ordered Hf0.75Zr0.25MoSi (space group Pm) by r2SCAN → formation energy -0.7 eV/atom
Ta2Ru5As (space group Pbam) by HSE06 (remark: doubtful: it includes the strain energy of another functional's geometry) → formation energy -0.6 eV/atom
La2Sb (space group P4/nmm) by BLYP (remark: doubtful: it includes the strain energy of another functional's geometry) → formation energy -0.8 eV/atom; vs experiment: La2Sb (I4/mmm): formation enthalpy = -293.8 kJ/mol (300 K, direct-reaction isoperibol calorimetry)
TlCl2Br (space group Cm) by r2SCAN+D3(BJ) → formation energy -0.9 eV/atom
Ti8AgPdZn2 (space group I4/mmm) by AM05 → formation energy -0.2 eV/atom
LiFeCl4 (space group I-4) by PET-OMat-S (machine-learned potential) (remark: doubtful: it relaxed to a cell whose proportions differ from the given one's by over 8%) → formation energy -1.3 eV/atom
Cs2CuAuBr6 (space group I4/mmm) by PBEsol → formation energy -1.1 eV/atom
Sr2SnS3 (space group C2/c) by PBEsol+D3(BJ) (remark: doubtful: it includes the strain energy of another functional's geometry) → formation energy -1.7 eV/atom
Mg2Cu3Ga (space group P63/mmc) by PBEsol → formation energy -0.2 eV/atom
Ni5GeAs2 (space group Immm) by HSE06 (remark: doubtful: it includes the strain energy of another functional's geometry) → formation energy -0.3 eV/atom
Sr3Y2Pt4 (space group C2/m) by SG4 (remark: doubtful: it includes the strain energy of another functional's geometry) → formation energy -0.7 eV/atom
Ba2SrCaTe4 (space group P2/m) by r2SCAN → formation energy -2.0 eV/atom